Simulation summary

Crystal, Symmetry, System, expt., Functional, Calculated VBM–CBM gap [eV]
Ca-Co compound Ca8Co, "Fm-3m, No. 225", -1.5% [110] uniaxial strain, -, HSE06, 0.00
SrPbHgO2Cl2, "Cm, No. 8", -, -, DD-RSH-CAM, 5.05
MnPdS2 (manganese palladium sulfide), "R-3m, No. 166", -, -, PBEsol+DMFT, 0.00
La2PbI2 (lanthanum lead iodide), "R-3m, No. 166", -, -, LDA, 0.31
C4H9NO2Se, "P-1, No. 2", in the C4H9NO2S lattice, -, r2SCANh, 4.96
Co2PdSi2 (cobalt palladium silicide), "P4/mbm, No. 127", -, -, HSE06, 0.00
Ca-In-Bi compound CaIn2Bi2, "P63/mmc, No. 194", -, -, HSE06, 0.00
Bi2InS4I, "C2/m, No. 12", (001) plane strained biaxially by -3%, -, TASK, 2.10
pyrite-type GeN2, -, (001) plane strained biaxially by +1%, -, QSGW, 4.44
La-Pd-Cu-Ga compound La2Pd3CuGa4, "P-4m2, No. 115", -1.6% [100] uniaxial strain, -, PBEsol, 0.00
Sc-Ag-Zn-Al compound Sc4Ag2ZnAl, "R-3m, No. 166", -, -, HSE03, 0.00
Xe, "P63/mmc, No. 194", -, Xe (Fm-3m): band gap = 9.28 eV (experimental value quoted from Haensel et al.), HSEsol, 7.32
In3Sb2As, "I4/mmm, No. 139", -, -, SCAN, 0.00
SeO2, Pmc21, -, -, GAM, 3.79
Ta2NiMo6, C2/m, -, -, HSE12s, 0.00
In4NAs3, "Pmm2, No. 25", -, -, HSE06, 0.00